Calculated properties

monoclinic TiZrSi₄ (Pm, monoclinic) / TPSS / DOS within ~0.4 eV of E_F 0.289 states/eV per atom
cubic molybdenum (Mo) (Im3̄m, cubic) / WC / DOS within ~0.4 eV of E_F 0.640 states/eV per atom / free-carrier plasma energy averaged over all directions 8.837 eV / orientation-averaged ρλ product 5.859 10⁻¹⁶ Ω m²; vs measured: plasma energy = 7.2 eV (295 K, Drude fit); Mo (Im-3m): product of resistivity and mean free path = 6.2 10⁻¹⁶ Ω m² (film, 295 K, by Fuchs' model, Fuchs-Sondheimer fit of resistivity against thickness)
cubic trivanadium silicide, Fe(V) defect, substituted fraction x = 1/24 / r2SCAN+rVV10 / DOS within ~0.4 eV of E_F 1.073 states/eV per atom
orthorhombic IrTiO₄ (Pmmm, orthorhombic), P(O) defect (next to 1 Ir and 2 Ti), substituted fraction x = 1/16 / r2SCAN / DOS within ~0.4 eV of E_F 0.290 states/eV per atom